| Crystal | Space group | Method | Result | measured |
|---|---|---|---|---|
| NiFeTa₂ | Amm2 | r2SCAN | average interband ε₂ between 800 and 2500 nm 47 | - |
| Zn₃Ag₈Ba₃ | Immm | r2SCAN | abs. cross section per particle volume (small sphere in water, 400–700 nm) 26 μm²/μm³; abs. cross section per particle volume (small sphere in water, 700–1350 nm) 4.8 μm²/μm³ | - |
| Sn₂Cs₂O₃ | Pnma | r2SCAN+rVV10 | ⟨V_Bader⟩(Cs) 37.6 Å^3; ⟨V_Bader⟩(Sn) 29.6 Å^3; ⟨V_Bader⟩(O) 16.3 Å^3 | - |
| NiCuO₂ | P6₃/mmc | r2SCAN+U | electric field gradient Vzz at Cu -9.78 ×10²¹ V/m²; η of the EFG at Cu 0.00; magnitude of CQ(Cu) 52.0 MHz; highest-frequency Cu NQR line 26.0 MHz; electric field gradient Vzz at Ni 0.33 ×10²¹ V/m²; η of the EFG at Ni 0.00 | - |
| Au₂RbCs₅O | I4mm | r2SCAN | calculated electronic band gap 0.0 eV | - |
| GaCa₂GeAs | P2₁/m | r2SCAN+rVV10 | Ga–As nearest-neighbor distance 2.36 Å; Ga–Ge nearest-neighbor distance 2.48 Å; Ca–As nearest-neighbor distance 2.86 Å | - |
| FrYSe2 | R-3m | r2SCAN+rVV10 | occupation n_4d per Y atom 1.7; occupation n_4p per Se atom 4.9; centre of gravity of the occupied Se 4p states with respect to the top of the valence band -1.45 eV | - |
| Zn₂Rb₂F₇ | Cmmm | r2SCAN | maximum integrated spin magnetization within an atomic sphere 0.16 μB | - |
| NaMgF3 | Pnma | r2SCAN | rigidity modulus 47.0 GPa; Young's modulus E 117 GPa; lateral contraction ratio ν 0.25; crystal density 3.12 g/cm^3; bulk modulus under hydrostatic loading 77.9 GPa; universal anisotropic index 0.07 | shear modulus = 46.7 GPa (single crystal, Brillouin spectroscopy), density = 3.058 g/cm³ (neighborite, perovskite type, Pcmn, X-ray density), bulk modulus = 81 GPa (orthorhombic perovskite, powder, XRD equation of state) |
| In₂Ba₅P₆ | Pbam | r2SCAN+rVV10 | rigidity modulus 28.8 GPa; Young's modulus E 71.3 GPa; lateral contraction ratio ν 0.24; crystal density 4.71 g/cm^3; bulk modulus under hydrostatic loading 45.0 GPa; universal anisotropic index 0.10 | - |
| Bi₅La₄Ca | Immm | r2SCAN+rVV10 | reflectivity (450 nm) 37 %; reflectivity (550 nm) 31 %; reflectivity (633 nm) 32 %; reflectivity (650 nm) 33 % | - |
| Rh₃Pr₂Ge | R3̄m | r2SCAN | L* 80; redness (a*) 2; color parameter b* 3; colour coordinate C* (CIELAB) 3 | - |
| Rh₅TaSc₄ | P4/mmm | r2SCAN | rigidity modulus 45.2 GPa; Young's modulus E 123 GPa; lateral contraction ratio ν 0.36; crystal density 8.82 g/cm^3; bulk modulus under hydrostatic loading 149 GPa; universal anisotropic index 1.1 | - |
| Al₃Cu₂Hf₂ | Cmcm | r2SCAN | minimum Cu–Cu interatomic distance 2.49 Å; Cu–Al nearest-neighbor distance 2.51 Å; Hf–Cu nearest-neighbor distance 2.78 Å; Hf–Al nearest-neighbor distance 2.83 Å | - |
| Zn₇Ti₆ | R3̄m | r2SCAN | occupation n_3d per Ti atom 3.1; normalized first moment of the occupied Ti 3d projected density of states about EF -1.11 eV; occupation n_3d per Zn atom 9.9; normalized first moment of the occupied Zn 3d projected density of states about EF -7.40 eV | - |
| CrIn₂CaF₆ | Pmmn | r2SCAN+U | mh* along c 17 m0; hole mass along the a-axis 19 m0; hole effective mass along [010] 24 m0 | - |
| AlNS₂Cl₄ | Pnma | r2SCAN+rVV10 | calculated electronic band gap 2.3 eV | - |
| AlIn₄Ag₃Ba₂ | P4̄m2 | r2SCAN | spectral extent of optical hyperbolicity 0.00 eV; average interband ε₂ between 800 and 2500 nm 33 | - |
| Pd₅Hf₄Ca | P4/mmm | r2SCAN | ⟨V_Bader⟩(Ca) 14.5 Å^3; ⟨V_Bader⟩(Hf) 14.1 Å^3; ⟨V_Bader⟩(Pd) 23.9 Å^3 | - |
| K2Li2NpO4 | C2/m | r2SCAN | mean atomic volume 14 Å³ per atom | - |
| Sr2Ag4ZnGa3 | P-4m2 | r2SCAN | ρλ along the worst axis 20.0 ×10⁻¹⁶ Ω m² | - |
| Ti₂YBa₃O₉ | P3̄m1 | r2SCAN | ħω_p 1.28 eV; r.m.s. Fermi speed 1.64 ×10⁵ m/s; electrical resistivity times electron MFP 51.6 ×10⁻¹⁶ Ω m²; smallest intraband plasma frequency 0.74 eV; largest principal plasma frequency 1.48 eV; resistivity scaling figure of merit ρλ for the best axis 38.9 ×10⁻¹⁶ Ω m² | - |
| SnLa₂Sb₄ | P4̄m2 | r2SCAN+rVV10 | Sn–Sb nearest-neighbor distance 3.02 Å; minimum Sb–Sb interatomic distance 3.10 Å; La–Sb nearest-neighbor distance 3.31 Å | - |
| Pd₂TlSe₃ | P3̄m1 | r2SCAN | rigidity modulus 15.6 GPa; Young's modulus E 40.1 GPa; lateral contraction ratio ν 0.28; crystal density 7.66 g/cm^3; bulk modulus under hydrostatic loading 24.9 GPa; universal anisotropic index 2.6 | - |